{"formula": "alpha-quartz silica", "sg": "P3121", "case": "5 GPa", "xc": "non-SCC DFTB (tight binding)", "lowest optical phonon at the zone centre (negative if imaginary) [cm⁻¹]": 136.8}
{"formula": "triclinic ordered Sb2Se0.5Te2.5", "sg": "P1", "xc": "SevenNet-0+D3(BJ) (machine-learned potential)", "lowest optical phonon at the zone centre (negative if imaginary) [cm⁻¹]": 27.53}
{"formula": "rhombohedral ordered Mg0.5Zn0.5O", "sg": "R3m", "xc": "GW (G₀W₀@PBE)", "calculated band gap [eV]": 3.2, "observed": "Mg0.5Zn0.5O (alloy, P63mc): band gap = 4.5 eV (film)"}
{"formula": "rhombohedral N7 V6 W1", "sg": "R-3", "xc": "PET-OMat-S (machine-learned potential)", "bulk modulus [GPa]": 279}
{"formula": "monoclinic O9 Pb3 Sn1 Ti2", "sg": "Pm", "xc": "DFT-PBEsol", "remark": "doubtful", "mean electron effective mass [m_e]": 3.45}
{"formula": "rhombohedral Hf1 O6 Si1 Zn2", "sg": "R3", "xc": "MS2", "hole mass (harmonic mean over directions) [m_e]": 1.264}
{"formula": "trigonal In1 N3 Y2", "sg": "P-3m1", "case": "5 GPa", "xc": "PET-MAD-S 1.6+D3(BJ) (machine-learned potential)", "volume [Å³/atom]": 13}
{"formula": "Lu2GaInO6", "sg": "P-6m2", "xc": "MACE-MPA-0+D3(BJ) (machine-learned potential)", "elastic constant C44 [GPa]": 84.50, "Poisson's ratio (Hill average)": 0.322, "longitudinal speed of sound in a polycrystal [km/s]": 5.556, "transverse speed of sound in a polycrystal [km/s]": 2.850, "elastic Debye temperature [K]": 405.8}
{"formula": "tetragonal ordered Sn0.5Ge0.5Te", "sg": "P4/mmm", "case": "(001) plane strained biaxially by +2%", "xc": "DFT (r2SCAN)", "energy relative to the unstrained cell [meV/atom]": 9.400, "mean in-plane stress, positive in tension [GPa]": 2.505}
{"formula": "trigonal ordered WS0.75Se1.25", "sg": "P3m1", "case": "(0001) plane strained biaxially by -1%", "xc": "PET-MAD-S 1.6+D3(BJ) (machine-learned potential)", "volume [Å³/atom]": 19}
{"formula": "Cr2PI", "sg": "Pmn21", "case": "-1% uniaxial strain along [001]", "xc": "DFT-PBE", "lattice constant a [Å]": 3.789, "lattice constant b [Å]": 6.700, "lattice constant c [Å]": 6.252, "density [g/cm³]": 5.479, "mean distance to the nearest neighbour [Å]": 2.558, "shortest distance from Cr to its first shell of neighbours [Å]": 2.421}
{"formula": "monoclinic Co2 Ni1 Ru1 Si8", "sg": "P2/m", "case": "biaxially strained by +1% in the (001) plane, cell otherwise fixed", "xc": "PET-OMat-S (machine-learned potential)", "energy relative to the unstrained cell [meV/atom]": 3.192, "mean in-plane stress, positive in tension [GPa]": 3.679}
{"formula": "B2 ruthenium aluminide", "sg": "Pm-3m", "xc": "DFT (r2SCAN)", "bulk modulus [GPa]": 222, "observed": "bulk modulus = 208 GPa"}
{"formula": "SnSiGe2", "sg": "P3m1", "xc": "DFT-PBE", "lowest optical phonon at the zone centre (negative if imaginary) [cm⁻¹]": 41.23}
{"formula": "tetragonal Hf1 O6 Pb2 Ti1", "sg": "P4mm", "xc": "DFT-PBE", "formation energy [eV/atom]": -2.4}
{"formula": "rock-salt HfB", "sg": "Fm-3m", "xc": "optB88-vdW", "calculated band gap [eV]": 0.0, "observed": "band gap = 0 eV (cubic, a metal, no gap)"}
{"formula": "Cd1 Se2 Sn1", "case": "two-dimensional (2D) nanosheet, uniaxial strain ε_xx = +3%, x ∥ shortest lattice vector", "xc": "WC", "mean electron effective mass [m_e]": 0.33}
{"formula": "orthorhombic Mo1 Ta1", "sg": "Cmmm", "xc": "EAM (force field)", "bulk modulus [GPa]": 232}
{"formula": "monoclinic Ni3 Pd1 Si4", "sg": "Pm", "xc": "DFT-PBEsol", "calculated band gap [eV]": 0.0}
{"formula": "orthorhombic Co1 Ir1 Ti1", "sg": "Imma", "case": "keeping the WCoIr lattice", "xc": "vdW-DF-cx", "density of states within about 0.2 eV of the Fermi level [states/eV per atom]": 1.299}
{"formula": "tetragonal Ba2 O6 Ru1 Ta1", "sg": "P4/mmm", "xc": "AM05", "volume [Å³/atom]": 13}
{"formula": "orthorhombic Co3 Ge1 Si2", "sg": "Cmmm", "case": "(010) plane strained biaxially by +2%", "xc": "PET-OMat-S (machine-learned potential)", "energy relative to the unstrained cell [meV/atom]": 5.161, "mean in-plane stress, positive in tension [GPa]": 3.502}
{"formula": "cubic Li3 Te4 V1", "sg": "Pm-3m", "xc": "LAK", "density of states within about 0.2 eV of the Fermi level [states/eV per atom]": 0.867, "spin polarisation near the Fermi level [%]": 81.63, "largest spin moment on one atom [μB]": 3.373}
{"formula": "Sr3SeTe2", "sg": "P-6m2", "case": "on the lattice of Ca3SeTe2", "xc": "DFT-PBEsol", "mean electron effective mass [m_e]": 0.40}
{"formula": "tetragonal Ba1 Hf2 O6 Pb1", "sg": "P4/mmm", "xc": "SevenNet-l3i5 (machine-learned potential)", "formation energy [eV/atom]": -3.0}
{"formula": "trigonal Al1 N3 Y2", "sg": "P-3m1", "xc": "PET-OMat-S (machine-learned potential)", "elastic constant C44 [GPa]": 94.43}
{"formula": "MnRu2Al", "sg": "I4/mmm", "case": "-3% biaxial strain in the (001) plane", "xc": "PET-OMat-S (machine-learned potential)", "energy relative to the unstrained cell [meV/atom]": 24.38, "mean in-plane stress, positive in tension [GPa]": -10.10}
{"formula": "tetragonal Ce1 Cu1 O4 Sr1", "sg": "I4mm", "case": "15 GPa", "xc": "DFT-PBE", "remark": "doubtful", "density of states within about 0.2 eV of the Fermi level [states/eV per atom]": 0.487}
{"formula": "cubic In4 N3 P1", "sg": "P-43m", "xc": "optB88-vdW", "volume [Å³/atom]": 18}
{"formula": "tetragonal Al2 La1 O6 Sc1", "sg": "I-42m", "xc": "DFT (r2SCAN)", "mean electron effective mass [m_e]": 1.29}
{"formula": "L12 PdCu3", "sg": "Pm-3m", "xc": "PET-OMAD-S (machine-learned potential)", "shear modulus (Hill average) [GPa]": 55.69, "Young's modulus (Hill average) [GPa]": 150.2, "elastic constant C11 [GPa]": 203.0, "elastic constant C12 [GPa]": 145.9, "elastic constant C44 [GPa]": 86.85, "Poisson's ratio (Hill average)": 0.348}
{"formula": "trigonal Ge5 Pb6 Sn1", "sg": "P3m1", "xc": "DFT (LDA)", "remark": "doubtful: it includes the strain energy of another functional's geometry", "formation energy [eV/atom]": 0.2}